Calculated properties

formula  symmetry  case  theory  remark  result  measured
LiClO4  Pnma  -  r²SCAN+D3  -  a-axis lattice constant 8.618 Å; unit-cell parameter b 6.684 Å; c-axis length 4.783 Å  a = 8.657, b = 6.913, c = 4.832 Å (diffraction, on the paper's own axes)
Na₂Ga₂GeS₆  Fdd2  -  DFT-PBEsol  -  formation enthalpy -0.82 eV per atom  -
Ni₂MnIn  Fm-3m  -  vdW-DF2  -  μ_spin(Ni) 0.32 μ_B; μ_spin(Mn) 3.59 μ_B  ordered moment = 0.34 μB (for Ni, 15 K, XMCD), ordered moment = 3.7 μB (for Mn, 15 K, XMCD)
skutterudite CeRu₄P₁₂  -  -  RPBE  -  μ_spin(Ce) 0.00 μ_B  -
Rb3Ta2AsS11  Cc  on the r2SCAN+rVV10 structure  GLLB-SC  -  calculated band gap 3.17 eV  optical gap = 2.21 eV (powder, electronic absorption spectroscopy)
Nb5Ge3  I4/mcm  -  PBE0  -  volume per atom 16.5 Å³/atom  -
heptachromium tricarbide  Pnma  -  OFR2  -  volume per atom 9.2 Å³/atom  volume = 9.63 Å³/atom (diffraction)
rock-salt SrSe  Fm-3m  -  r²SCAN+D4  without LO-TO splitting  highest phonon wavenumber at q = 0 (without LO–TO splitting) 138 cm^-1  zone-centre TO phonon = 141 cm⁻¹
matlockite-type BaClF  P4/nmm  -  PBE0  -  volume per atom 23.6 Å³/atom  volume = 23.56 Å³/atom (diffraction)
ZnWO4  P2/c  -  revPBE+D3  -  B_0 142 GPa  bulk modulus = 153 GPa (ultrasonic velocities)
thorium oxysulfide  P4/nmm  on the r2SCAN structure  DD-r²SCANH with spin-orbit coupling  -  calculated E_g^dir 2.30 eV  band gap = 2.22 eV (single crystal, single-crystal optical absorption)
BiCu3S3  P212121  -  r²SCAN+rVV10  -  formation enthalpy -0.29 eV per atom  formation enthalpy = -210 kJ/mol (at 298 K, by electromotive force measurements)
tetragonal AGS  -  -  PBE+D3  -  a-axis lattice constant 5.712 Å; c-axis length 10.428 Å  a = 5.756, c = 10.299 Å (chalcopyrite, 301 K, X-ray powder diffraction)
β-iron disilicide  -  -  PBE+D3  -  formation enthalpy -0.56 eV per atom  formation enthalpy = -18.6 kcal/mol, or -0.269 eV/atom (298 K)
titanium dibromide  P-3m1  -  r²SCAN+D3  -  formation enthalpy -1.35 eV per atom  formation enthalpy = -405.4 kJ/mol (298.15 K)
LiH  Fm-3m  -  vdW-DF-cx  -  isotropic shear modulus 41.9 GPa; E_iso 89.2 GPa; orientation-averaged Poisson's ratio 0.0641; C11 80.8 GPa; C12 10.7 GPa; C13 10.7 GPa  shear modulus = 35.6 GPa (powder, ultrasonic pulse-echo), Young's modulus = 77.6 GPa (powder, ultrasonic pulse-echo), Poisson's ratio = 0.106 (isotropic average of measured elastic constants), C11 = 63.6 GPa (single crystal, ultrasonic sound velocity), C12 = 15 GPa (single crystal, ultrasonic)